With r2SCAN, we obtain for D022 VPt$_{3}$ [I4/mmm] a largest atomic moment of 1.37 μB, a magnetisation of 0.00 T, a size of the spin polarisation at Fermi level of 0.00 % and a lead of parallel spins over the best other order of -21 meV per magnetic atom. Experimentally, it has a saturation moment per atom of 0.025 μB (4.2 K, high-field magnetization to 150 kOe). Experimentally, VPt3 (phase not stated) has an ordered moment of 1 μB (for V, 1.7 K, atomically ordered).
With r2SCAN+U, we obtain for ZrV2O6 [Cm] a largest atomic moment of 0.76 μB, a magnetisation of 0.00 T and a lead of parallel spins over the best other order of -5 meV per magnetic atom.
With r2SCAN, we obtain for ordered Hf$_{0.5}$Ti$_{0.5}$O$_{2}$ [P2$_{1}$2$_{1}$2] an electronic permittivity by r2SCAN of 5.52.
With r2SCAN+rVV10, we obtain for the barium yttrium oxide BaY$_{2}$O$_{4}$ [Pnma] a bulk modulus of 128 GPa.